* Ru2GeO in R3m: MACE-MPA-0 (machine-learned potential) (remark: doubtful: the cell is unstable against strain in DFT) Hill-averaged shear modulus G<sub>H</sub> 37.43 GPa, Young's modulus E in the Hill approximation 106.1 GPa, C<sub>11</sub> 302.9 GPa, C<sub>12</sub> 158.8 GPa, C<sub>13</sub> 140.9 GPa, C<sub>33</sub> 447.1 GPa
* orthorhombic TaSi in Pnma, No. 62, +1% uniaxial strain along [001]: LDA average volume per atom 15 Å3/atom
* trigonal CH in P-3m1, No. 164: r²SCAN+rVV10 density ρ 1.712 g/cc, average nearest-neighbor distance ⟨d<sub>NN</sub>⟩ 1.107 angstrom, a-axis length 2.526 angstrom, length of lattice vector c 4.569 angstrom, mean radius of the first coordination shell around the carbon site 1.107 angstrom
* rhombohedral Sr<sub>2</sub>SeTe in R-3m, No. 166: PBEsol density ρ 4.815 g/cc, average nearest-neighbor distance ⟨d<sub>NN</sub>⟩ 3.173 angstrom, a-axis length 4.525 angstrom, length of lattice vector c 22.27 angstrom, mean Sr-site bond distance (CN = 6) 3.206 angstrom
* GeSi3 in I-42d, -3% uniaxial strain along [100]: LDA (remark: without LO-TO splitting) highest optical phonon frequency at Γ 508 cm^-1 [measured: Si0.75Ge0.25 (diamond-type random alloy, Fd-3m): highest zone-centre phonon 502 cm⁻¹ (film, 300 K, Raman scattering)]
* cubic NaMgRhH<sub>6</sub> in F-43m, No. 216: AM05 hole effective mass (harmonic mean over directions) 0.722 mₑ, Hill-averaged shear modulus G<sub>H</sub> 34.14 GPa, Young's modulus E in the Hill approximation 83.94 GPa, C<sub>11</sub> 98.82 GPa, C<sub>12</sub> 28.08 GPa
* orthorhombic Ba<sub>3</sub>Sn<sub>2</sub>O<sub>7</sub> in Cmmm, No. 65, +2% biaxial strain in the (001) plane: PBEsol calculated minimum direct band gap 1.872 eV
* trigonal Ta<sub>2</sub>Nb<sub>3</sub>CN<sub>4</sub> in P3m1, No. 156: r²SCAN+D3(BJ) DOS within ~0.2 eV of E<sub>F</sub> 0.277 states/eV per atom
* monoclinic Ag<sub>3</sub>SbS<sub>2</sub>Te<sub>2</sub> in C2, No. 5: MACE-MPA-0 (machine-learned potential) (remark: without LO-TO splitting) highest optical phonon frequency at Γ 276 cm^-1
* orthorhombic Zr<sub>2</sub>VN<sub>3</sub> in Immm, No. 71: HSE06 calculated bandgap energy 0.0 eV
* cubic LiTiPtIn in F-43m, No. 216: PBEsol (remark: without LO-TO splitting) highest optical phonon frequency at Γ 393 cm^-1
* orthorhombic Mn<sub>2</sub>RuSi in Pmmm, No. 47: PBEsol (remark: doubtful) softest optical mode frequency at q = 0 (negative if unstable) 142.6 cm^-1
* orthorhombic NbW in Cmmm, No. 65, at 2.5 GPa: PBEsol electron-phonon coupling constant λ 0.269, 300 K electron mean free path 16.79 nm
* MgTe in P42/mnm: r2SCAN static relative permittivity 7 [measured: MgTe (β, wurtzite, P63mc): static permittivity 6.1]
* rhombohedral ZnNi in R-3m, No. 166: vdW-DF-C09 average volume per atom 12 Å3/atom [measured: ZnNi (Pm-3m): volume 12.30 Å³/atom (diffraction)]
* monoclinic Ag<sub>3</sub>AsS<sub>2</sub>Te<sub>2</sub> in C2, No. 5: r2SCAN softest optical mode frequency at q = 0 (negative if unstable) 32.68 cm^-1
* tetragonal Sn<sub>3</sub>CGe<sub>2</sub> in I-4m2, No. 119: r2SCAN softest optical mode frequency at q = 0 (negative if unstable) 51.98 cm^-1
* cubic ZrTiZn<sub>4</sub> in F-43m, No. 216, +0.75% biaxial strain in the (001) plane: PET-OMat-S (machine-learned potential) elastic strain energy 1.073 meV/atom, mean biaxial stress (tension positive) 1.411 GPa
* trigonal K<sub>6</sub>O<sub>2</sub>S in P-31m, No. 162: PBEsol softest optical mode frequency at q = 0 (negative if unstable) 37.22 cm^-1
* rhombohedral YZnPO in R-3m, No. 166: HISS calculated bandgap energy 2.3 eV
* rhombohedral Na<sub>3</sub>VH<sub>6</sub> in R-3, No. 148: r2SCAN (remark: doubtful: the run may have ended in a false, metastable or unconverged electronic or spin state) formation enthalpy -0.2 eV per atom
* ZrMnCoGe in F-43m, -3% biaxial strain in the (001) plane: HSE06 softest optical mode frequency at q = 0 (negative if unstable) 194.7 cm^-1
* TaRu2Ti in Fm-3m: PBEsol formation enthalpy -0.5 eV per atom
* tetragonal RbInF2Cl2 in #123, with the lattice vectors of CsInF2Cl2: HSE06+BSE exciton binding energy (lowest direct state) 1.035 eV, E<sub>opt</sub> (first bright exciton) 3.936 eV, reflectance at 589 nm 7.208 %, index of refraction at 589 nm 1.734